DFT results

Compound  Space group  System  observed  Theory  Remark  Result
Ga3PN2  Cmc21  -  -  WC  doubtful: it includes the strain energy of another functional's geometry  energy of mixing from GaP and GaN in the P3m1 structure 114.2 meV/atom
ordered KCl0.5Br0.5  R-3m  O incorporated on the Cl sublattice, site fraction 1/7  -  HSE06+D3(BJ)  -  calculated gap between filled and empty levels 3.568 eV; net spin moment of the cell 1 μB; largest spin moment on one atom 0.741 μB
GaInO3  R32  N incorporated on the O sublattice (next to 2 Ga and 2 In), with 16.7% nitrogen  -  rSCAN  -  calculated gap between filled and empty levels 0.840 eV
rocksalt lanthanum arsenide  Fm-3m  (001)-oriented surface, 12.4 Å thick film  -  DFT (PBE)  doubtful  density of states within about 0.2 eV of the Fermi level 0.051 states/eV per atom
GaAgCs2Cl6  P-3m1  -  -  MACE-MPA-0 (machine-learned potential)  -  volume 32.1 Å³ per atom
ruthenium dioxide  -  (100) slab, ~11 Å thick, outermost O replaced by Se  -  DFT (PBE)  -  density of states within about 0.2 eV of the Fermi level 0.535 states/eV per atom
TaVO4  I-4m2  -  -  SevenNet-l3i5 (machine-learned potential)  -  elastic constant C44 35.36 GPa; Poisson's ratio (Hill average) 0.357; longitudinal speed of sound in a polycrystal 5.691 km/s; transverse speed of sound in a polycrystal 2.681 km/s; elastic Debye temperature 384.3 K
ordered Hg0.5Zn0.5S  Cm  neutral missing S atom (site 4 of 6), 36-atom host supercell  -  PBE+D3(BJ)  -  calculated widest gap near the Fermi level 1.040 eV; calculated gap between filled and empty levels 1.040 eV
ordered GaSe0.5S0.5  P3m1  freestanding sheet, 1 ML  -  PBE+D3  doubtful  ionization potential 6.19 eV
Mg2CdZn3S6  P3m1  neutral S vacancy (site 2 of 6), 36-atom cell  -  SCAN  -  calculated widest gap near the Fermi level 2.062 eV; calculated gap between filled and empty levels 2.062 eV
alpha-PdBi2  -  (010)-oriented surface, 8.5 Å thick film  bulk PdBi2 (C2/m): band gap 0 eV (a metal, no gap)  DFT (PBE)  -  calculated band gap 0.00 eV
titanium aluminide  C2/m  (001)-oriented surface, 8.6 Å thick film  -  DFT-LDA  -  density of states within about 0.2 eV of the Fermi level 0.945 states/eV per atom
ZnNi4Zr  F-43m  neutral missing Zr atom, pure-element reservoirs, 24-atom supercell  -  PET-OMat-S (machine-learned potential)  -  formation energy 4.06 eV
ε-bismuth oxide  -  (001)-oriented surface, 5.6 Å thick film  -  DFT (PBE)  -  ionization potential 6.47 eV
Al2B3As5  R3m  (11-20)-oriented surface, 3.6 Å thick film  -  DFT (PBEsol)  -  surface energy 0.60 J/m²
W3TaSe4Te4  P3m1  neutral Te-on-Se antisite defect (site 1 of 4), 36-atom host supercell  -  rVV10  -  density of states within about 0.4 eV of the Fermi level 0.252 states/eV per atom